DFT results

| formula | symmetry | case | theory | remark | result | expt. |
|---|---|---|---|---|---|---|
| GeTe (germanium(II) telluride) | Pnma | - | MACE-MPA-0 (machine-learned potential) | - | volume 28.0 Å³/atom | GeTe (Fm-3m): volume 27.16 Å³/atom (diffraction) |
| MoSi | P2_13 | (0 0 1) slab, slab thickness = 4.9 Å | PBE | - | near-Fermi-level density of states (DOS, window half-width ≈ 0.2 eV) 0.619 states/eV per atom | - |
| vacancy-ordered double perovskite rubidium hexachlorostannate(IV) | Fm-3m | point defect Cl_Sn[0], supercell size: 36 atoms | PBEsol | - | net spin magnetic moment per cell 0.998 Bohr magnetons; highest spin magnetic moment among all atomic sites 0.291 Bohr magnetons | - |
| Sc2In3AlN6 | - | film with its surfaces parallel to the (010) planes, approximately 10 Å thick, indexed in the ordered unit cell, with P on the outermost N sites | HSE03 | - | computed bandgap energy 0.00 eV | - |
| InGa2Sb3 | Imm2 | (0 1 0) slab, slab thickness = 13.5 Å | PET-MAD-S 1.6 (machine-learned potential) | - | surface energy per unit area 0.53 J m-2 | - |
| ordered HgS0.2Se0.4Te0.4 | R3m | (11-20) slab, slab thickness = 4.4 Å | PBE | - | VBM depth below vacuum 5.13 eV | - |
| ordered ZrS1.5Se0.5 | P3m1 | - | GFN1-xTB (tight binding) | doubtful: it relaxed to a cell whose proportions differ from the given one's by over 8% | near-Fermi-level density of states (DOS, window half-width ≈ 0.4 eV) 0.571 states/eV per atom | - |
| W2Re | - | film with its surfaces parallel to the (001) planes, ~13 Å slab cut parallel to the {110} planes of the cubic parent structure | LDA | - | WF 5.18 eV | - |
| LaAlGe (lanthanum aluminum germanide) | I4_1md | (1 1 0) slab, slab thickness = 7.7 Å | PBEsol | - | WF 3.38 eV | - |
| ordered In1.5Ga0.5O3 | R3 | point defect W_In (site 3 of 3), substituted fraction x = 1/12 | LDA | - | computed largest energy gap near the Fermi level 0.999 eV; computed highest occupied to lowest unoccupied eigenvalue gap 0.000 eV | - |
| GaAs (gallium monoarsenide) | - | (1 1 0) slab, slab thickness = 4.1 Å | PET-MAD-S 1.6 (machine-learned potential) | - | surface energy per unit area 0.55 J m-2 | surface energy 0.76 J/m² ((110) face, fracture surface energy) |
| Co2NiSi6 | I4/mmm | (1 0 0) slab, slab thickness = 7.5 Å | r2SCAN | - | WF 5.12 eV | - |
| ZnO | F-43m | - | r2SCAN | - | unit-cell parameter a 4.564 angstrom | a = 4.463 Å (zinc blende) |
| ordered W0.5Mo0.5S2 | Pmma | ultrathin sheet, 1 layer thick | LDA | - | computed E_g^dir 1.775 eV | bulk W0.5Mo0.5S2 (alloy, P63/mmc): smallest direct gap 1.85 eV (photoluminescence) |
| ordered Mg0.5Zn0.5Sn2O5 | Amm2 | - | WC | doubtful: it includes the strain energy of another functional's geometry | formation enthalpy -1.69 eV/atom | - |
| Na2Au2TeSe | Amm2 | - | PBEsol | doubtful: it includes the strain energy of another functional's geometry | formation enthalpy -0.47 eV/atom | - |